Computed values

Zr2Nb2In in I4/mmm by DFT (r2SCAN) -> ΔE_f -0.2 eV atom⁻¹
CsVWO6 in Cc by at 0 K, r²SCAN -> largest clamped electro-optic coefficient 21.48 pm/V, largest clamped electro-optic figure of merit n³r/ε with ε along the field 7.41 pm/V, clamped n³r along the optimal direction 246.8 pm/V
Mg2CdV2O8 in P21/c, temperature: 300 by DFT (r2SCAN) -> lattice thermal conductivity along the most conductive direction at 300 K (BTE, r2SCAN) 1.52 W/m-K, average lattice thermal conductivity κ_L at 300 K without isotope scattering (Boltzmann transport equation, r2SCAN) 1.31 W/m-K, Γ_4ph/Γ_total of heat-carrying phonons at 300 K (r2SCAN, BTE) 23.6 %, thermal-conductivity-weighted median phonon mean free path at 300 K from r2SCAN BTE calculations 1.1 nm, κ_ph,a (300 K, r2SCAN BTE) 1.20 W/m-K, phonon thermal conductivity along b at 300 K from r²SCAN Boltzmann transport calculations 1.21 W/m-K
Ni4Bi3 in Cmcm by r²SCAN, intrinsic part, bands filled at 300 K -> σ_SH (r2SCAN) 208 ħ/e S/cm, r2SCAN spin Hall conductivity with spin polarization parallel to the spin current 117 ħ/e S/cm
Sc4C3 in I-43d by AMSET without the carriers' screening of phonons (r²SCAN's bands fitted to HSE06's, with spin-orbit coupling) -> hole mobility at 600 K (AMSET) 146 cm² V⁻¹ s⁻¹, maximum p-type power factor at 600 K from AMSET 26.3 μW/(cm K²), S (AMSET, p = 10¹⁹ cm⁻³, T = 600 K) 279 μV/K, peak p-type ZT at 600 K with an assumed lattice thermal conductivity 0.84, hole drift mobility along the second-best axis at T = 600 K from AMSET 146 cm² V⁻¹ s⁻¹, polar optical phonon scattering rate of holes in the pure crystal at 600 K 48.3 per ps
Li2Y2MgZr3N7 in R3m by DFT (r2SCAN) -> ΔE_f -1.6 eV atom⁻¹
L12 Ni3Ge, (1 1 0)-oriented surface by DFT (r2SCAN) -> vacuum work function 4.7 eV
BaNiH3 in Pm-3m by r²SCAN, for the best-conducting or the mean polarisation -> lowest plasmon excitation energy (polarization-averaged or polarized along the best-conducting direction) 1.57 eV
thortveitite-type scandium digermanate in C2/m, (1 1 0)-oriented surface by DFT (r2SCAN) -> surface energy γ 1.0 J/m^2
Ba3Ni2Ge2H3F in Imm2 by r²SCAN, from the Fermi surface -> mean intraband plasma frequency 2.90 eV
ordered Cd0.5Zn0.5GeO3 in R3, temperature: 300, bands: hse06, carriers: electrons, doping: 19 by AMSET (r²SCAN's bands fitted to HSE06's, with spin-orbit coupling) -> n-type Seebeck coefficient S (10¹⁹ cm⁻³, 300 K, AMSET) -102 μV/K, peak n-type thermoelectric power factor S²σ at 300 K from AMSET 3.3 μW/(cm K²), (S²σ)_max along the best-performing axis (n-type, T = 300 K, AMSET) 3.3 μW/(cm K²), best-to-worst-axis S²σ ratio at 300 K from AMSET, at the electron concentration that maximizes the best-axis S²σ 1.0, maximum figure of merit zT under electron doping at 300 K using an assumed lattice thermal conductivity 0.09
Li2TiS3 in Fddd by hybrid DFT (HSE06) -> calculated smallest direct band-gap energy E_g,dir 1.63 eV
Tm3As2S3 in I4/mmm by r²SCAN+rVV10 -> ω_p,mid/ω_p,max (principal values) 1, planar-surface α_s 48 %, light transmittance τ_v of a layer of thickness 10 nm under daylight illumination 70 %, −ε′/ε″ (1064 nm) 3.26, reflectivity at 1064 nm 72 %, reflectivity difference ΔR between polarisations at λ = 1064 nm 65 points
K3BSe3 in P63/m, (0001)-oriented surface by DFT (r2SCAN) -> E_vac − E_VBM 4.5 eV
Li5Ag4Sb3 in I-4m2, (103) surface by DFT (r2SCAN) -> surface energy γ 0.5 J/m^2
Sc2Pt2GeTe in I-42d, (1 0 1)-oriented surface by DFT (r2SCAN) -> surface energy γ 1.2 J/m^2
Na10Cu5Ti4GeO20 in C2/m by r²SCAN+U -> ΔE_f -2.1 eV atom⁻¹
Y2Sc4SiS5 in C2/m by r²SCAN, from the optical spectrum -> plasma frequency of the conduction electrons 4.51 eV
Ba2PtIn2BiAs2 in P3m1, (10-10) surface by r²SCAN+rVV10 -> surface energy γ 0.8 J/m^2
Al3SiP2ON7 in Pm by DFT (r2SCAN) -> incompressibility 208 GPa
tin(II) oxide (SnO) in P31c by HSE06, on the structure from r²SCAN+rVV10, of the electrons alone, at long wavelengths -> HSE06 birefringence 0.040, HSE06 refractive index 2.659 [experimental value: SnO (P4/nmm): refractive index 2.78 (at 589 nm)]
dimagnesium silicate (Mg2SiO4) in R-3 by hybrid DFT (HSE06) -> cell volume per atom 12 Å³/atom [experimental value: Mg2SiO4 (Pnma): volume 10.37 Å³/atom (295 K, diffraction)]
YZr2B6 in P6/mmm, spin-orbit: if heavy by DFT (r2SCAN) -> minimum over directions of the phonon-limited resistivity ρ at 300 K (r2SCAN, with SOC correction if any) 7.46 μΩ·cm, r2SCAN electrical resistivity anisotropy ratio (max/min, including any SOC correction) 1.24, phonon contribution to the resistivity at 77 K from Ziman's formula with the r2SCAN functional and any spin-orbit coupling (SOC) correction 0.42 μΩ·cm, d ln ρ_e-ph/dT at T = 300 K (r2SCAN, SOC-corrected where applicable) 0.506 % per K, Drude scattering time τ at 300 K 23.9 fs, intraband plasma energy at the r2SCAN level 5.07 eV
hexagonal diamond elemental silicon in P63/mmc, carriers: holes by a model fitted to full electron-phonon transport (PBEsol, on bands fitted to HSE06's, with spin-orbit coupling) -> peak directionally averaged thermoelectric power factor for holes, predicted by a model fit to full matrix elements 35 μW/(cm K²)